TlCo₂ScSe₄ (space group P3̄m1, #164)
functional: DFT-r2SCAN
density: 5.93 g/cm³
energy above competing phases: 39 meV/atom
cohesive energy: 4.05 eV/atom

BaAg₂Te₂ (space group Pnma, #62)
functional: r2SCAN+rVV10
volume: 29.7 Å³/atom

SbTeI (space group C2/m)
functional: DFT-PBE
magnetic moment: 0.00 μB/atom

MnFe₅Zr₂F₂₅ (space group Pmm2, #25)
functional: DFT-r2SCAN
magnetic moment: 0.00 μB/atom

RbLa₃O₄Br₂ (space group P4/mmm, #123)
functional: DFT-r2SCAN
volume: 23.0 Å³/atom

EuOs₄B₄ (space group P4₂/nmc, #137)
functional: DFT-r2SCAN
density: 14.67 g/cm³
energy above competing phases: 178 meV/atom
cohesive energy: 6.79 eV/atom
states at Fermi level: 0.84 per eV per atom

Fe₂ZnGaAl₄ (space group Pnnm, #58)
functional: DFT-r2SCAN
remark: the magnetic order is undecided
largest atomic moment: 1.11 μB
magnetisation: 0.00 T
size of the spin polarisation at Fermi level: 0.0 %
lead of parallel spins over the best other order: -2 meV per magnetic atom

ThCu₂Sn₂ (space group P2₁/m, #11)
functional: DFT-r2SCAN
density: 9.54 g/cm³
energy above competing phases: 6 meV/atom
cohesive energy: 4.43 eV/atom
states at Fermi level: 0.22 per eV per atom

Fe(SO₄)F₂ (space group P4/n, #85)
functional: r2SCAN+U
volume: 15.0 Å³/atom

KInSn₂S₆ (space group C2/m, #12)
functional: DFT-HSE06
calculated band gap: 2.57 eV
experimental value: KInSn2S6 (layered SnS2-derived, trigonal, R-3m): band gap 2.17 eV (powder, 300 K, UV-Vis diffuse reflectance)

FeRhS4 (space group P21/c)
functional: DFT-r2SCAN
calculated band gap: 0.00 eV

RbLaHf₂O₆ (space group R32, #155)
functional: DFT-r2SCAN
magnetic moment: 0.00 μB/atom